YAgSeTe (space group R-3m) by HSE06 => volume per atom 27 Å³/atom
TlLi2I3 (space group #115), pressurized to 4 GPa by DD-RSH-CAM+SOC => calculated minimum direct energy gap 4.307 eV
BaN2 (space group C2/c) by r2SCAN (remark: without LO-TO splitting) => ω_max(Γ) 1636 cm-1
CdZn5Se2Te4 (space group P3m1) by PET-OMAD-S (machine-learned potential) => Voigt–Reuss–Hill shear modulus 21.53 GPa, VRH-averaged elastic modulus E 56.54 GPa, elastic modulus C11 79.88 GPa, elastic modulus C12 38.20 GPa, elastic modulus C13 30.47 GPa, elastic modulus C33 96.21 GPa
Bi4O7 (space group #2), +3% (100) biaxial strain by LDA => calculated bandgap 1.2 eV; vs expt.: unstrained Bi4O7 (P-1): band gap 1.82 eV (powder, UV-vis diffuse reflectance)
normal spinel magnesium orthostannate by PET-OMAD-S (machine-learned potential) => volume per atom 11 Å³/atom
AuKRbAs (space group #11) by optB88-vdW (remark: without LO-TO splitting) => ω_max(Γ) 200 cm-1
Ta2NbGe6 (space group C222) by SevenNet-l3i5 (machine-learned potential) => volume per atom 16 Å³/atom
RuPd3Al4 (space group Im-3m) by r2SCAN => B0 187 GPa
CrTi2 (space group #63), under uniaxial strain of +1.2% in the [010] direction by r2SCAN => N(E) within ~0.2 eV of EF 1.350 states/eV per atom, strain energy Es 1.020 meV per atom, tension-positive uniaxial stress 1.518 GPa
ZrLiKF6 (space group #149) by r2SCAN => ρ 2.907 g cm⁻³, average distance from each atom to its closest neighbor 2.091 angstrom, cell parameter a 5.379 angstrom, lattice parameter c 5.726 angstrom, mean K-site bond distance (CN = 6) 2.670 angstrom
ZrSc2Pt3Pd3In3 (space group Imm2), -2% biaxial strain in the (100) plane by r2SCAN => longest Pt bond length in the first coordination shell 2.872 angstrom, out-of-plane strain normal to (100) 2.018 %
RuGe2 (space group #58) by PBEsol => ΔEf -0.1 eV atom⁻¹
Ti2VSiC4 (space group #156), under uniaxial strain of -1.5% in the [11-20] direction by vdW-DF-cx => calculated bandgap 0.0 eV
PdBa2H4 (space group #139) by PBEsol => calculated bandgap 1.5 eV
rubidium tellurite (space group #150), +0.75% (0001) biaxial strain by PBEsol => strain energy Es 0.449 meV per atom, average in-plane normal stress (+ tensile, − compressive) 0.417 GPa
ordered GaAs0.25P0.25Sb0.5 (space group #82), under uniaxial strain of +1% in the [100] direction by PBEsol => volume per atom 25 Å³/atom
Ti3SnO8 (space group C222) by PBEsol => volume per atom 12 Å³/atom
RhNaSe2 (space group #164) by PBEsol => volume per atom 20 Å³/atom
ScCs2O6Cl (space group #225) by SCAN+rVV10 => ΔEf -0.9 eV atom⁻¹
ordered NbSe1.75S0.25 (space group #160) by rVV10 => B0 46 GPa
orthorhombic beryllium silicon nitride (space group #33), pressurized to 2.5 GPa by r2SCAN+D3(BJ)-ATM => calculated minimum direct energy gap 5.955 eV
LaSrAsS (space group #160) by HSE06 => calculated bandgap 1.3 eV
PdMoTi2 (space group #225) by OFR2 => volume per atom 15 Å³/atom
CuCrTe4 (space group #10) by PBEsol => N(E) within ~0.2 eV of EF 0.417 states/eV per atom, spin polarisation near the Fermi level -27.04 %, maximum spin magnetic moment on a single atom 2.665 μ_B
TiTaSi (space group #189) by PBEsol (remark: without LO-TO splitting) => ω_max(Γ) 498 cm-1
PdMoTiZr (space group #216), cell parameters taken from ZrTiMoCu by r2SCAN => electron-phonon coupling parameter 0.119, electronic MFP λe (T = 300 K) 16.05 nm
ordered In0.6Al0.4As (space group #160), pressurized to 1 GPa by PBEsol => volume per atom 26 Å³/atom
chalcopyrite zinc tin nitride, +1% equibiaxial strain in (001), other strain components zero by r2SCAN => lowest optical phonon frequency at Γ (imaginary shown as negative) 142.1 cm-1
Bi2SrBaO2Se3 (space group #8) by LDA => ΔEf -1.7 eV atom⁻¹
OsNb2 (space group #164) by PBEsol (remark: without LO-TO splitting) => ω_max(Γ) 253 cm-1
titanium diselenide (space group #166) by HSE06 => N(E) within ~0.2 eV of EF 0.103 states/eV per atom